First-principles data

compound, space group, experimental value, method, result
NaInAs2O7, C2, "NaInAs2O7 (C2/c): volume 13.10 Å³/atom (293 K, diffraction)", r²SCAN, atomic volume 13.3 Å³/atom
CaLuZn, I4mm, -, GGA-PBEsol, incompressibility 41 GPa